How well do first-principles methods describe argyrodite (Ag8GeS6)?

Band gap. Experiment gives 1.39 eV (single crystal, photocurrent quantum yield spectra) and 1.4 eV (single crystal). Calculations give 1.54 eV with TASK, on the r2SCAN structure, 1.19 eV with LAK, 1.72 eV with an optimally tuned hybrid with spin-orbit coupling, on the r2SCAN structure, 0.94 eV with r2SCAN+D4, 0.90 eV with r2SCAN+rVV10, 1.31 eV with LAK, on the r2SCAN structure, 1.53 eV with hybrid DFT (HSE06), 2.19 eV with PBE0, 0.95 eV with DFT (r2SCAN), 1.54 eV with TASK, 0.94 eV with r2SCAN+D3, 1.77 eV with G₀W₀@HSE06, on the r2SCAN structure, 2.02 eV with HISS, on the r2SCAN structure and 1.50 eV with G₀W₀@r2SCAN, on the r2SCAN structure.

Formation energy. Measurements give -288 kJ/mol, or -0.199 eV per atom (formation enthalpy, at 298 K, by electromotive force measurements) and -287.9 kJ/mol, or -0.1989 eV/atom (formation enthalpy, powder, 298 K, EMF with Ag4RbI5 solid electrolyte). Calculations give -0.225 eV/atom with DFT (r2SCAN), -0.216 eV/atom with r2SCAN+rVV10, -0.228 eV/atom with HSEsol, -0.21 eV/atom with HSE06+D3, -0.236 eV/atom with hybrid DFT (HSE06), -0.139 eV/atom with PBE+D3, -0.259 eV/atom with r2SCANh, -0.135 eV/atom with revPBE+D3, -0.217 eV/atom with r2SCAN+D3, -0.311 eV/atom with r2SCAN0, -0.229 eV/atom with r2SCAN+D4, -0.316 eV/atom with LAK, -0.218 eV/atom with r2SCAN-L and -0.247 eV/atom with PBE0.

Volume. Measurements give 19.99 Å³/atom (diffraction). Calculations give 19.6 Å³/atom with r2SCAN+rVV10, 20.58 Å³/atom with PBE0, 20.26 Å³/atom with r2SCAN0, 19.48 Å³/atom with HSEsol, 21.99 Å³/atom with LAK, 19.55 Å³/atom with r2SCAN+D3, 19.39 Å³/atom with PBE+D3, 19.7 Å³/atom with r2SCAN+D4, 20.13 Å³/atom with DFT (r2SCAN), 18.92 Å³/atom with revPBE+D3, 20.18 Å³/atom with r2SCANh, 19.12 Å³/atom with HSE06+D3, 20.46 Å³/atom with r2SCAN-L and 20.63 Å³/atom with hybrid DFT (HSE06).